Calculated properties

MS-B86bl run on PdSSi (Pca21, orthorhombic) finished: hole effective mass (harmonic mean over directions) = 0.372 m_0
DFT-HSE06 run on CaCoAs2 (P4/nmm), at 6 GPa (remark: doubtful: the cells may be in different spin or electronic states, so their differences needn't come from the stated change) finished: volume per atom = 17.2 A^3/atom
DFT (LDA) run on MgNiGa (I4mm) finished: density of states N(E) averaged over approximately EF ± 0.2 eV = 0.373 states/eV per atom, ⟨vF⟩ = 6.059 10⁵ m/s
HSE06+D3 run on ordered Mg0.5Cd0.5PbO2 (Pmm2, orthorhombic) (remark: doubtful: it relaxed to a cell whose proportions differ from the given one's by over 8%) finished: calculated E_gap = 2.19 eV
DFT-r2SCAN run on intermetallic Mn2Fe3Ni5 (P4/mmm, tetragonal) (remark: doubtful: it relaxed to a cell whose proportions differ from the given one's by over 8%) finished: S-wave velocity of the polycrystalline material = 2.943 km/s, Debye temperature from elastic wave velocities = 433.0 K
HISS run on La2Zr2O7 (Fd-3m), -2% biaxial strain in the (001) plane finished: electron effective mass m* = 0.83 m_0
WC run on Au2InBi (P4/mmm) finished: density of states N(E) averaged over approximately EF ± 0.2 eV = 0.440 states/eV per atom, ⟨vF⟩ = 9.882 10⁵ m/s
BEEF-vdW run on InMgO6ScSi (R3, rhombohedral), keeping the MgAlInSiO6 lattice finished: electron effective mass m* = 0.45 m_0
DFT-r2SCAN run on FrAg2CuS2 (francium silver copper sulfide) (C2/m, monoclinic) finished: electron effective mass m* = 0.49 m_0
DD-r2SCANH run on BeMgO2 (beryllium magnesium oxide) (I-42d, tetragonal) finished: calculated E_gap = 8.26 eV
MACE-MPA-0 (machine-learned potential) run on Sr2Rh4NiBi3 (P-4m2) finished: stiffness matrix element C44 = 20.92 GPa, Poisson's ratio from the Hill-averaged bulk and shear moduli = 0.396, longitudinal sound velocity vl (polycrystalline) = 3.189 km/s, S-wave velocity of the polycrystalline material = 1.321 km/s, Debye temperature from elastic wave velocities = 157.6 K
AM05 run on B20-type GeMn, under uniaxial strain of +3% in the [001] direction finished: density of states N(E) averaged over approximately EF ± 0.2 eV = 0.618 states/eV per atom, spin polarisation in the vicinity of the Fermi level = 4.87 %, largest local magnetic moment (spin contribution) = 2.050 Bohr magnetons [experiment: unstrained GeMn (B20, P213): ordered moment = 1.81 μB (for Mn, neutron powder diffraction)]
PET-MAD-S 1.6 (machine-learned potential) run on Hg4Se5TeZn2 (P3m1, trigonal) finished: stiffness matrix element C44 = 14.88 GPa, Poisson's ratio from the Hill-averaged bulk and shear moduli = 0.347, longitudinal sound velocity vl (polycrystalline) = 3.135 km/s, S-wave velocity of the polycrystalline material = 1.519 km/s, Debye temperature from elastic wave velocities = 166.8 K
DFT-HSE06 run on cubic perovskite PbSnO3 (Pm-3m) finished: calculated Eg (direct) = 3.754 eV [experiment: PbSnO3 (Fd-3m): band gap = 2.8 eV (powder, UV-vis diffuse reflectance)]
DFT-HSE06 run on graphite (C) (P63/mmc, hexagonal), +1.5% [1-100] uniaxial strain, lateral dimensions fixed finished: calculated E_gap = 0.00 eV [experiment: unstrained C (graphite, P63/mmc): band gap = 0.0 eV (0 K)]
AM05 run on intermetallic CoNi5 (P4/mmm, tetragonal), under biaxial strain of +1.5% in the (001) plane finished: magnetic moment = 0.79 μB per atom
DFT-r2SCAN run on stillwellite-type BO5PPb, under biaxial strain of +1.2% in the (10-10) plane finished: onset of the high-absorption region (α ≥ 10/μm) = 5.467 eV, reflectance at 589 nm = 9.340 %, refractive index at 589 nm = 1.880, optical constant k at λ = 589 nm = 0.000, refractive index at 193 nm = 2.382, optical constant k at λ = 193 nm = 0.479
DFT-r2SCAN run on intermetallic Ta8Nb2Pd (C2/m, monoclinic), under uniaxial strain of -1.6% in the [010] direction finished: density of states N(E) averaged over approximately EF ± 0.4 eV = 0.914 states/eV per atom, E_strained − E_unstrained = 2.388 meV/atom, uniaxial stress (tension positive) = -2.680 GPa
DFT-r2SCAN run on Ca2Ir3As4 (P4mm), -0.75% uniaxial strain along [001] finished: mean lateral strain ε_lat = 0.200 %
rev-vdW-DF2 run on Ga2SeS (P-6m2) finished: ΔHf = -0.64 eV/atom
DFT-PBEsol run on intermetallic Mg2CdY3Cu3 (Amm2, orthorhombic), under biaxial strain of -0.75% in the (001) plane finished: density of states N(E) averaged over approximately EF ± 0.2 eV = 0.794 states/eV per atom, E_strained − E_unstrained = 0.874 meV/atom, average of the two in-plane principal stresses (tension taken as positive) = -0.821 GPa
EV93 run on DyF2GaH4 (I4/mmm, tetragonal) finished: magnetic moment = 0.61 μB per atom
DFT-PBEsol run on HgGaTe2 (mercury gallium telluride) (I4/mcm, tetragonal) finished: ΔHf = -0.11 eV/atom
DFT-PBEsol run on intermetallic VPt2Al4 (R-3m, rhombohedral), under uniaxial strain of +3% in the [1-100] direction (remark: not the ground state) finished: magnetic moment = 0.00 μB per atom